Within MACE-MPA-0 (machine-learned potential), MgSn3O4 (Cm, no. 8) (remark: doubtful: it includes the strain energy of another functional's geometry) is found to have an E_form of -1.53 eV per atom.

tetragonal TlS (I4/mcm) was studied in r2SCAN meta-GGA, where its calculated E_g equals 0.84 eV. Experimentally, it has a band gap of 0.9 eV.

Tl3VSe4 (I-43m, no. 217) was studied in GW (G₀W₀@PBE), where its calculated E_g equals 2.43 eV.

Within SCAN, Ga2TeS (P4/mmm) (at 4 GPa) is found to have an electronic DOS in a window of about ±0.2 eV centered on the Fermi energy of 0.291 states/eV per atom and an average Fermi velocity of 10.09 10⁵ m/s.

MgCdSTe (P3m1, no. 156) was studied in GGA-PBE (remark: without LO-TO splitting), where its maximum zone-center phonon frequency (no LO-TO splitting) equals 333 cm^-1.

Within r2SCAN+rVV10, ScB2N3 (Fmm2, no. 42) is found to have an electronic DOS in a window of about ±0.2 eV centered on the Fermi energy of 0.192 states/eV per atom.

Within optB88-vdW, WMoTe4 (P-6m2, no. 187) (remark: doubtful) is found to have a harmonic mean of the directional hole effective masses of 1.310 mₑ.

WMoSe3Te (P3m1, no. 156) (uniaxial [11-20] strain of -0.75%) was studied in rev-vdW-DF2, where its average volume per atom equals 21.6 Å³ per atom.

MgCuOS (Pmmm) was studied in GGA-PBE, where its ρ equals 3.793 g cm⁻³, its ⟨d_NN⟩ equals 2.159 angstrom, its cell parameter a equals 3.402 angstrom, its unit-cell edge length b equals 3.781 angstrom, its c lattice constant equals 4.625 angstrom and its mean bond length between the Mg site and its 8 nearest neighbours equals 2.707 angstrom.

L10 MnGa (3 GPa) was studied in DFT-LDA, where its average volume per atom equals 12.2 Å³ per atom.

Cd3SeTe2 (C222, no. 21) (biaxial ε_∥ = -4.5%, (100) plane) was studied in r2SCAN meta-GGA, where its average volume per atom equals 28.4 Å³ per atom.

Within PET-OMAD-S (machine-learned potential), a sheet of YCl3 (+1.5% biaxial strain in its plane) is found to have a strain energy of 1.736 meV atom⁻¹ and an avg. in-plane σ_2D (tension > 0) of 0.348 N/m.

Within MACE-MPA-0 (machine-learned potential), Fe3NiB4 (Imm2, no. 44) is found to have a lowest q = 0 optical phonon frequency ν_opt (minus sign if imaginary) of 166.9 cm^-1.

InGaPSb (Pmm2, no. 25) (biaxial ε_∥ = +2%, (001) plane) was studied in CHGNet 0.3.0 (machine-learned potential) (remark: doubtful: it relaxed to a cell whose proportions differ from the given one's by over 8%; without LO-TO splitting), where its maximum zone-center phonon frequency (no LO-TO splitting) equals 198 cm^-1.

Zn8S7Se (P3m1, no. 156) was studied in DFT-LDA, where its cell parameter a equals 3.760 angstrom, its c lattice constant equals 24.61 angstrom, its ρ equals 4.554 g cm⁻³ and its ⟨d_NN⟩ equals 2.295 angstrom.

Within PET-MAD-S 1.6 (machine-learned potential), Hg4ZnTe5 (R3m, no. 160) is found to have an E_form of -0.28 eV per atom.

Within GGA-PBEsol, a sheet of NbWS4 (uniaxial ΔL/L_0 = -2% along the in-plane direction orthogonal to a shortest lattice vector) is found to have a cell parameter a of 3.250 angstrom, a unit-cell edge length b of 5.499 angstrom, a ⟨d_NN⟩ of 2.405 angstrom, a thickness t measured between outermost atomic centres of 3.150 angstrom, a d_min(Nb–first shell) of 2.437 angstrom and a maximum distance from Nb to its first-shell neighbors of 2.444 angstrom.

LuI2 (Fm-3m, no. 225) was studied in GGA-PBEsol, where its E_form equals -1.03 eV per atom.

stannite Cu2CdSnSe4 (biaxial ε_∥ = -1.6%, (001) plane) was studied in PET-OMAD-S (machine-learned potential), where its lowest q = 0 optical phonon frequency ν_opt (minus sign if imaginary) equals 45.11 cm^-1.

w-BN was studied in PET-MAD-S 1.6+D3(BJ) (machine-learned potential) (remark: without LO-TO splitting), where its maximum zone-center phonon frequency (no LO-TO splitting) equals 1151 cm^-1. When BN (hexagonal, AA' stacking, P63/mmc) is measured, the highest zone-centre phonon is 1366 cm⁻¹ (Raman spectroscopy).

Within MACE-MPA-0 (machine-learned potential), TiNi2Al3 (P-3m1, no. 164) is found to have an E_form of -0.33 eV per atom.

Ni2Hg3P10 (R3m, no. 160) was studied in GGA-PBE, where its E_form equals -0.03 eV per atom.

WMo3S6Se2 (Cm, no. 8) (6 GPa) was studied in PET-OMAD-S+D3(BJ) (machine-learned potential), where its average volume per atom equals 15.9 Å³ per atom.

Within PBE+U, elpasolite Rb2KCrF6 is found to have a cell parameter a of 9.004 angstrom. As measured, it has a = 8.817 Å (diffraction).

PbBr2 (P4_2/mnm, no. 136) was studied in HSE06@PBE, where its calculated E_g equals 3.26 eV. Experimentally, PbBr2 (Pnma) has an optical gap of 3.93 eV (8 K, two-photon excitation spectroscopy).

PbMoCSn (Pmm2, no. 25) was studied in DFT-LDA (remark: doubtful: it includes the strain energy of another functional's geometry), where its E_form equals 0.78 eV per atom.

Cd2ZnTe3 (P3m1, no. 156) (biaxial ε_∥ = -3.6%, (0001) plane) was studied in bond-order (force field), where its average volume per atom equals 30.3 Å³ per atom.

Within HSEsol, cubic Cs2SnBr6 is found to have a calculated minimum direct band gap of 2.305 eV.

Within AM05, SiGe (Cm) is found to have a calculated E_g of 0.46 eV. As measured, Si0.5Ge0.5 (alloy, amorphous) has an optical gap of 1.45 eV (film, hydrogenated a-Si,Ge:H, about 50 at.% Ge, glow discharge, Tauc plot).

Sr2FeSO6 (Fm-3m, no. 225) was studied in GGA-PBE, where its electronic DOS in a window of about ±0.2 eV centered on the Fermi energy equals 0.427 states/eV per atom, its spin polarization around the Fermi energy equals -96.79 % and its maximum atom-resolved spin moment equals 3.456 Bohr magnetons.

Pd2Ni6GeSi7 (Pm, no. 6) was studied in DFT-LDA (remark: doubtful: it includes the strain energy of another functional's geometry), where its E_form equals -0.56 eV per atom.

Ni2SSe (P3m1, no. 156) was studied in GGA-PBEsol, where its elastic stiffness constant C44 equals -23.97 GPa.